silicon carbide (SiC) (Cm), (0 1 0) slab, 5.9 Å thick film
functional: WC
remark: doubtful: it includes the strain energy of another functional's geometry
surface energy: 1.21 J/m²
measured: SiC (hexagonal, P63mc): mean surface energy 3 J/m²

β-vanadium(V) oxide
functional: HSE06+D3
lattice constant a: 6.273 Å
lattice constant b: 3.524 Å
lattice constant c: 7.396 Å
density: 3.695 g/cm³
mean distance to the nearest neighbour: 1.679 Å
β of the conventional cell: 89.64 °
measured: a = 7.102, b = 3.567, c = 6.274 Å (powder X-ray diffraction, on the paper's own axes); V2O5 (rhombic, Pmmn): density 3.357 g/cm³ (291 K)

CsCdTlCl$_6$ (cesium cadmium thallium chloride) (P312), (11-20) slab, 13.6 Å thick film
functional: r2SCAN+D3(BJ)-ATM
surface energy: 0.20 J/m²

Ti-Nb-Ir compound Ti$_3$Nb$_3$Ir$_2$ (Pmm2), neutral Ti vacancy defect (Vac$_\text{Ti}$) (site 2 of 2), 32-site supercell
functional: DFT-r2SCAN
mean outward shift of the defect site's first shell of neighbours: -0.020 Å
largest shift of a host atom: 0.322 Å

Pt$_4$PdNi$_3$Ge$_8$ (platinum palladium nickel germanide) (Cm), Co-for-Ni substitution (Co$_\text{Ni}$) (site 3 of 3), substituted fraction x = 1/6
functional: r2SCAN+rVV10
remark: doubtful: it includes the strain energy of another functional's geometry
substitution energy: 0.16 eV

ordered Zr$_{0.5}$Ti$_{0.5}$Pd (P4/mmm), (1 1 0) slab, 6.5 Å thick film
functional: DFT-HSE06
density of states within about 0.2 eV of the Fermi level: 0.597 states/eV per atom

Y5Ga2Sn (Fmmm), Sb substituting for Sn, 1 in 4
functional: DFT-r2SCAN
density of states within about 0.4 eV of the Fermi level: 0.884 states/eV per atom

KLiCrO$_4$ (potassium lithium chromium oxide) (I-4), (1 0 0) slab, 13.8 Å thick film
functional: HSE12s
electron affinity: 3.34 eV

ordered Mg$_{0.5}$Cd$_{0.5}$S$_{0.25}$Te$_{0.75}$ (P1), As-for-Te substitution (As$_\text{Te}$) (next to 3 Cd and 1 Mg), substituted fraction x = 1/12
functional: SG4
substitution energy: 1.57 eV

L12 Ni$_3$Fe (Pm-3m), Ta-for-Ni substitution (Ta$_\text{Ni}$), substituted fraction x = 1/24
functional: DFT-HSE06
remark: doubtful: it includes the strain energy of another functional's geometry
substitution energy: 1.51 eV

CaRhGa3 (I4mm), Li substituting for Ga (8-fold site), 1 in 15
functional: DFT-r2SCAN
lattice constant a: 4.239 Å
lattice constant c: 10.60 Å
mean distance from the doped site to its 8 nearest neighbours: 2.776 Å
change in volume per atom: 0.000 %

LiFePb$_2$O$_6$ (lithium iron lead oxide) (C2/c), (0 0 1) slab, 8.5 Å thick film
functional: DFT-PBEsol
remark: not the ground state
surface energy: 0.19 J/m²

CaMo$_2$O$_4$ (calcium molybdenum oxide) (Imma), Cr-for-Mo substitution (Cr$_\text{Mo}$), substituted fraction x = 1/8
functional: LDA+U
remark: doubtful
net spin moment of the cell: 0.132 μB
largest spin moment on one atom: 2.770 μB

Sr-Mg-Cd-La compound Sr$_3$Mg$_2$Cd$_2$La (I4mm)
functional: DFT-PBEsol
volume: 32.0 Å³ per atom

La-Zn-In compound LaZn$_2$In (Pmma), (0 0 1) slab, 23.0 Å thick film
functional: GAM
remark: doubtful: it includes the strain energy of another functional's geometry
surface energy: 0.61 J/m²

InSnBr$_3$ (indium tin bromide) (R-3), (10-11) slab, 12.8 Å thick film
functional: WC
electron affinity: 3.34 eV

Sc$_2$TiRh$_5$B$_2$ (scandium titanium rhodium boride) (P4/mbm), La-for-Sc substitution (La$_\text{Sc}$), substituted fraction x = 1/8
functional: r2SCAN+SOC
density of states within about 0.4 eV of the Fermi level: 0.309 states/eV per atom

HfNiCuIn (P-3m1)
functional: DFT-HSE06
density of states within about 0.4 eV of the Fermi level: 0.394 states/eV per atom

TlCuTiTe$_3$ (thallium copper titanium telluride) (P2$_1$/m)
functional: DFT-r2SCAN
volume: 27.9 Å³ per atom

Au-Ag compound Au$_2$Ag$_7$ (P-31m), In-for-Ag substitution (In$_\text{Ag}$) (next to 10 Ag and 2 Au), substituted fraction x = 1/21
functional: r2SCAN+SOC
remark: doubtful
density of states within about 0.4 eV of the Fermi level: 0.302 states/eV per atom

Zr-Au-In compound Zr$_3$Au$_2$In (P4/mmm)
functional: DFT-HSE06
density of states within about 0.4 eV of the Fermi level: 0.727 states/eV per atom

ordered Sr$_{0.75}$Ca$_{0.25}$Ag$_2$ (C2)
functional: optPBE-vdW
density of states within about 0.4 eV of the Fermi level: 0.395 states/eV per atom

Sn$_5$Ge$_3$Si$_4$ (Pm), P-for-Si substitution (P$_\text{Si}$) (next to 2 Ge and 2 Si), substituted fraction x = 1/8
functional: DFT-HSE06
substitution energy: 0.51 eV

Hf2TlC (P63/mmc), (10-10) surface, 11.5 Å film
functional: DFT-r2SCAN
surface energy: 2.41 J/m²